- tetragonal KMoO4 (space group I4_1/a): AM05 volume 16.7 Å³ per atom
- WMoO6 (space group P21), -1% biaxial strain in the (001) plane: DFT-r2SCAN lattice constant a 3.898 Å, lattice constant b 7.519 Å, lattice constant c 7.562 Å, density 5.630 g/cm³, mean distance to the nearest neighbour 1.778 Å, shortest distance from W to its first shell of neighbours 1.780 Å
- tetragonal Sr2HfSnO6 (space group P4/mmm), at 8 GPa: HSE06@PBE calculated band gap 4.70 eV
- trigonal TaWC (space group P3m1): DFT-PBEsol energy of formation -0.39 eV per atom
- AuO2 (space group Fmmm), +3% biaxial strain in the (001) plane: r2SCAN+rVV10 density of states within about 0.2 eV of the Fermi level 0.834 states/eV per atom, mean Fermi velocity 2.484 10⁵ m/s, energy relative to the unstrained cell 16.40 meV/atom, mean in-plane stress, positive in tension 5.487 GPa
- B2 ZrRu (space group Pm-3m): DFT (LDA) (remark: without LO-TO splitting) top optical phonon 194 cm⁻¹
- Ti2W2Co5Ni (space group P4/mmm): SevenNet-0 (machine-learned potential) (remark: without LO-TO splitting) top optical phonon 270 cm⁻¹
- tetragonal TiMoC2 (space group P4/mmm): WC calculated band gap 0.00 eV
- orthorhombic InGa3PAs3 (space group Pmm2), -3% uniaxial strain along [010]: DFT-PBE energy relative to the unstrained cell 7.117 meV/atom, uniaxial stress, positive in tension -3.163 GPa
- orthorhombic Pb4S3Se (space group Cmmm), +1.5% biaxial strain in the (001) plane: PET-OMat-S (machine-learned potential) volume 28.3 Å³ per atom
- B4As3Sb (space group Cm), -3% biaxial strain in the (001) plane: DFT (LDA) calculated smallest direct gap 1.281 eV
- LiNi3Cu3Sn (space group Amm2): SevenNet-0 (machine-learned potential) volume 12.5 Å³ per atom
- hexagonal CdS (space group P6_3mc): DFT-PBEsol (remark: doubtful) mean electronic relative permittivity 6.394, long-wavelength refractive index (mean over directions) 2.529 [experiment: CdS (wurtzite, P63mc): electronic permittivity = 5.32 (298 K), refractive index = 2.529]
- rhombohedral SiZr3O8 (space group R-3m): SevenNet-0 (machine-learned potential) energy of formation -2.86 eV per atom
- Li2CrOF4 (space group Cmcm): PBE+U net moment 0.25 μB per atom
- Al2O3 (space group R3m), -3% biaxial strain in the (0001) plane, other dimensions held: DFT-PBE hole mass (harmonic mean over directions) 0.797 m_e, energy relative to the unstrained cell 33.58 meV/atom, mean in-plane stress, positive in tension -20.50 GPa
- double perovskite Cs2AgInF6 (space group Fm-3m): DFT-HSE06 calculated smallest direct gap 4.107 eV
- Pb2SnZr3O9 (space group P4/mmm): DFT-PBE (remark: doubtful) hole mass (harmonic mean over directions) 0.488 m_e
- monoclinic Zr3TaS8 (space group P2/m): PBE+D3(BJ) volume 20.7 Å³ per atom
- trigonal CuSnAl2S5 (space group P3m1), at 4 GPa: DFT (LDA) volume 16.7 Å³ per atom
- NaCl-type InTe, -3.6% biaxial strain in the (001) plane: DFT-r2SCAN calculated band gap 0.00 eV [experiment: unstrained InTe (tetragonal TlSe-type, I4/mcm): band gap = 0.4 eV (77 K, scanning tunnelling spectroscopy)]
- rhombohedral Ga2Al2N3As (space group R3m): DFT-PBE bulk modulus 125 GPa
- HgBa2CdO4 (space group P4/mmm): DFT-PBE (remark: doubtful: it includes the strain energy of another functional's geometry) energy of formation -1.59 eV per atom
- 2H-SiC (space group P6_3mc): DFT-PBE (remark: without LO-TO splitting) top optical phonon 815 cm⁻¹ [experiment: SiC (3-layer polytype, F-43m): highest zone-centre phonon = 795 cm⁻¹ (Raman)]
- ZnSiO3 (space group Cm), -2% uniaxial strain along [001]: DFT-PBEsol longest distance from Si to its first shell of neighbours 1.856 Å, mean transverse strain 1.248 %
- tetragonal CsLiCuF4 (space group P4/mmm): DFT-r2SCAN net moment 0.14 μB per atom
- PdNiGeSi (space group Pm), at 3 GPa: DFT-PBEsol volume 13.6 Å³ per atom
- trigonal HfMoN2 (space group P-3m1), -1% biaxial strain in the (11-20) plane: DFT-PBE lattice constant a 2.945 Å, lattice constant c 5.737 Å, density 11.56 g/cm³, mean distance to the nearest neighbour 2.218 Å, shortest distance from Hf to its first shell of neighbours 2.247 Å, longest distance from Hf to its first shell of neighbours 2.251 Å
- IrNiSi2 (space group Pmn21): DFT-PBEsol energy of formation -0.68 eV per atom
- trigonal KMgLaH6 (space group P3m1): rSCAN (remark: doubtful: it includes the strain energy of another functional's geometry) energy of formation -0.44 eV per atom
- Cu3Au-type Au3Li: PET-OMAD-S (machine-learned potential) shear modulus (Hill average) 41.64 GPa, Young's modulus (Hill average) 111.9 GPa, elastic constant C11 161.9 GPa, elastic constant C12 98.61 GPa, elastic constant C44 50.06 GPa, Poisson's ratio (Hill average) 0.344
- cubic KMoIn2F6 (space group Fm-3m): DFT-PBE net moment 0.30 μB per atom